Compound & Space group & Case & lab value & Functional & Remark & Result \\
\hline
ZnSnO$_{2}$ & P4mm, no. 99 & - & - & revPBE+D3(BJ) & doubtful & CBM effective mass 0.32 m_e \\
CaSnO$_{2}$ & Pmma, no. 51 & - & - & MACE-MPA-0 (machine-learned potential) & - & maximum zone-centre phonon frequency ω$_{max}$ of the modelled cell 381.1 cm-1 \\
WMoS$_{2}$Se$_{2}$ & P$\bar{6}$m2, no. 187 & - & WMoS2Se2 (alloy, P63/mmc): optical gap = 1.74 eV (nanostructure, UV-Vis absorbance) & GW (G0W0@PBE) & - & calculated E$_{g}$ 1.24 eV \\
YScGaN$_{3}$ & P3m1, no. 156 & -2.4% equibiaxial strain in (0001) & - & HSE06 hybrid DFT & - & calculated minimum vertical band gap 2.751 eV \\
Nb$_{3}$Ta$_{3}$Al$_{2}$ & R32, no. 155 & - & - & DFT (PBEsol) & doubtful & near-Fermi-level density of states (DOS, window half-width ≈ 0.2 eV) 1.400 states/eV per atom \\
GeSi$_{11}$ & Cm, no. 8 & -2.4% equibiaxial strain in (001) & - & DFT-LDA & doubtful: the gap is so narrow that the bands may be crossed or inverted & calculated minimum vertical band gap 0.688 eV \\
Y$_{2}$ZrO$_{5}$ & Pnma, no. 62 & +3% [001] uniaxial strain, lateral dimensions fixed & - & DFT (PBEsol) & - & strain-induced change in total energy 7.053 meV/atom; uniaxial stress (+ tensile, − compressive) 5.596 GPa \\
stibiocolumbite (SbNbO$_{4}$) & - & -1% equibiaxial strain in (001) & - & DFT (PBEsol) & without LO-TO splitting & maximum zone-center phonon frequency (no LO-TO splitting) 884 cm-1 \\
MgZnAl4O8 & Cm & +0.75% biaxial strain in the (001) plane & - & r2SCAN meta-GGA & - & longest center-to-vertex distance in the Al coordination polyhedron 2.021 angstrom; strain along the (001) plane normal -0.755 % \\
ZrSiN$_{2}$O & Cc, no. 9 & - & - & DFT (PBEsol) & - & compression modulus 130 GPa \\
cubic perovskite CaMoO$_{3}$ & Pm$\bar{3}$m, no. 221 & - & CaMoO3 (Pnma): volume = 11.84 Å³/atom (diffraction) & DFT (PBE) & - & mean atomic volume 12.4 Å³ per atom \\
In$_{6}$SbBi$_{5}$ & Pmm2, no. 25 & +1% equibiaxial strain in (001) & - & DFT (PBE) & doubtful & near-Fermi-level density of states (DOS, window half-width ≈ 0.4 eV) 0.323 states/eV per atom \\
LiCu$_{3}$Al$_{4}$O$_{8}$ & C2, no. 5 & - & - & DFT (PBEsol) & - & shortest Cu–neighbor distance in the first coordination shell 1.903 angstrom; longest center-to-vertex distance in the Cu coordination polyhedron 1.932 angstrom \\
HZO & I$\bar{4}$m2, no. 119 & +1.5% [110]/[001] shear strain & - & r2SCAN meta-GGA & - & lowest zone-center optical phonon frequency (negative if imaginary) 131.1 cm-1; average high-frequency dielectric constant 3.998; isotropically averaged refractive index n(λ → ∞) 1.999 \\
KLiH2S2 & P-4m2 & - & - & DFT (PBEsol) & - & mean atomic volume 19.4 Å³ per atom \\
In2SeS & P-6m2 & P-6m2 order with 0% unlike pairs & - & MACE-MPA-0+D3(BJ) (machine-learned potential) & - & total energy with respect to the P$\bar{6}$m2 configuration with 33% unlike-atom pairs -0.562 meV/atom \\
Sb$_{4}$S$_{3}$Se$_{3}$ & - & 2D sheet, biaxial in-plane strain ε = -1% & - & DFT (PBE) & - & strain-induced change in total energy 1.292 meV/atom; average in-plane stress σ$_{2D}$ (+ tensile, − compressive) -0.438 N/m \\
LiTlF$_{4}$ & R$\bar{3}$m, no. 166 & - & - & PBE0@PBE & - & calculated minimum vertical band gap 5.578 eV \\
MgZn$_{3}$O$_{4}$ & P3m1, no. 156 & -2.25% equibiaxial strain in (10$\bar{1}$0) & MgZn3O4 (alloy, P63mc): band gap = 3.83 eV (film, optical absorption) & vdW-DF-C09 & - & calculated E$_{g}$ 1.16 eV \\
beta-silicon nitride & P6$_{3}$/m, no. 176 & +1.5% [0001] uniaxial strain & unstrained Si3N4 (Fd-3m): band gap = 4.85 eV (powder, soft X-ray emission and absorption) & AM05 & - & calculated minimum vertical band gap 4.146 eV \\
NaAgSe & P4/nmm & - & - & PET-MAD-S 1.6 (machine-learned potential) & - & formation energy per atom -0.75 eV/atom \\
HfZrSiGeTe$_{8}$ & - & 2D sheet, +1% uniaxial strain along the shortest lattice vector & - & HSE06@PBE & - & E$_{vac}$ − E$_{VBM}$ 5.10 eV \\
BaAl$_{2}$SnO$_{6}$ & R32, no. 155 & pressure: 6 GPa & - & DFT (PBE) & - & mean atomic volume 11.0 Å³ per atom \\
Zn$_{4}$SiGe$_{3}$N$_{8}$ & P1, no. 1 & +2.4% [010] uniaxial strain & - & DFT (PBE) & - & harmonic average of the effective mass of holes over crystal directions 1.159 m_e; strain-induced change in total energy 3.960 meV/atom; uniaxial stress (+ tensile, − compressive) 4.417 GPa \\